First-principles data

Calculations on a free-standing 2D crystal of orthorhombic GeSe (4L) with r2SCAN yield a calculated E<sub>g</sub>^dir of 1.207 eV. When GeSe (Pnma) is measured, the smallest direct gap is 1.52 eV (nanostructure, 4 layers, diffuse reflectance). Calculations on a (010)-oriented alpha-HGaO<sub>2</sub> surface (space group Pnma) (slab thickness = 6.0 Å) with PBE yield a calculated E<sub>g</sub>^dir of 3.026 eV. Experiment gives HGaO2 (α, orthorhombic, Pnma) an optical gap of 5.27 eV (direct allowed, sol-gel film on quartz annealed at 300 C, UV-VIS absorption). With GLLB-SC, we obtain for the (001) surface of NaZnF3 (space group Pnma) (5.4 Å film) a calculated E<sub>g</sub>^dir of 7.801 eV. Calculations on the (11-20) surface of 4H-ZnS (space group P63mc) (3.8 Å film) with PBE0 yield a calculated E<sub>g</sub>^dir of 4.878 eV. Measurements on bulk ZnS (4H, P63mc) find a band gap of 3.85 eV. Calculations on a (111)-oriented Ge surface (slab thickness 10.0 Å, H-passivated) with PBE yield a calculated E<sub>g</sub>^dir of 0.350 eV. With HSEsol, we obtain for Pb3SeTe2 (space group P-3m1) a calculated E<sub>g</sub>^dir of 0.897 eV. With LDA, we obtain for a (110)-oriented zinc blende CdSe surface (space group F-43m) (slab thickness = 6.5 Å) a calculated E<sub>g</sub>^dir of 1.337 eV. Experiment gives bulk CdSe (zincblende, F-43m) a band gap of 1.7 eV (300 K). With HSE06@PBE, we obtain for ordered Hg<sub>0.5</sub>Zn<sub>0.5</sub>S<sub>0.5</sub>Se<sub>0.5</sub> (space group P3m1) a calculated E<sub>g</sub>^dir of 1.186 eV. With WC, we obtain for a (110)-oriented rock salt LiCl surface (slab thickness = 9.0 Å) a calculated E<sub>g</sub>^dir of 5.151 eV. Measurements on bulk LiCl (NaCl structure, Fm-3m) find a band gap of 9.4 eV. With HSE06, we obtain for α-quartz GeO<sub>2</sub> (space group P3<sub>2</sub>21) a calculated E<sub>g</sub>^dir of 5.141 eV. Experimentally, it has a band gap of 6.6 eV (hexagonal, quartz type). With HSE06, we obtain for a (11-20)-oriented Sr<sub>2</sub>PH surface (space group P3m1) (slab thickness = 6.6 Å) a calculated E<sub>g</sub>^dir of 1.618 eV. With HSEsol, we obtain for GeBiSbTe4 (space group R3m) a calculated E<sub>g</sub>^dir of 0.626 eV. Experiment gives GeBiSbTe4 (trigonal, R-3m) a band gap of 0.2 eV. Calculations on a (11-20)-oriented ordered Ga<sub>0.5</sub>Al<sub>0.5</sub>Sb surface (space group P3m1) (slab thickness = 8.7 Å) with HSE06@PBE yield a calculated E<sub>g</sub>^dir of 1.788 eV. Calculations on a sheet of InSbSeTe2 (space group R3m) (2 layers) with HSE06@PBE yield a calculated E<sub>g</sub>^dir of 0.878 eV. Calculations on a free-standing 2D crystal of gamma-GaSe (space group R3m) (2L) with GLLB-SC yield a calculated E<sub>g</sub>^dir of 2.513 eV. Experimentally, GaSe (R3m) has a band gap of 3.5 eV (film, doped, 1 layer, 77 K, Scanning tunnelling spectroscopy). With PBE0@PBE, we obtain for the (10-10) face of potassium magnesium antimonide (KMgSb) (space group P6<sub>3</sub>mc) (slab thickness = 8.3 Å) a calculated E<sub>g</sub>^dir of 1.958 eV. With PBEsol, we obtain for ordered Cd<sub>0.5</sub>Zn<sub>0.5</sub>Se<sub>0.5</sub>Te<sub>0.5</sub> (space group R3m) a calculated E<sub>g</sub>^dir of 0.645 eV. Calculations on a free-standing 2D crystal of ordered Cd<sub>0.5</sub>Mg<sub>0.5</sub>Cl<sub>2</sub> (space group C2/m) (2L) with PBE0 yield a calculated E<sub>g</sub>^dir of 6.265 eV. Calculations on a (10-10)-oriented 2H-SiC surface (space group P6<sub>3</sub>mc) (slab thickness 13.3 Å, H-passivated) with HSE06 yield a calculated E<sub>g</sub>^dir of 3.997 eV. When bulk SiC (3C, F-43m) is measured, the smallest direct gap is 6.0 eV (298 K). With PBEsol, we obtain for sodium bismuth selenide (NaBiSe<sub>2</sub>) (space group Fd-3m) a calculated E<sub>g</sub>^dir of 1.455 eV. With HSE06@PBE, we obtain for a free-standing 2D crystal of lead tin oxide (PbSn<sub>3</sub>O<sub>4</sub>) (space group Pmm2) (1-layer-thick film) a calculated E<sub>g</sub>^dir of 3.592 eV. With HSE06@PBE, we obtain for a free-standing 2D crystal of ZrNBr (space group Pmmn) (3L) a calculated E<sub>g</sub>^dir of 3.126 eV. Calculations on the (11-20) surface of Ga4AlP2As3 (space group R3m) (7.9 Å film) with optB88-vdW yield a calculated E<sub>g</sub>^dir of 1.553 eV. Calculations on the (11-20) surface of ScAlN2 (space group R-3m) (4.6 Å film) with PBE yield a calculated E<sub>g</sub>^dir of 0.295 eV.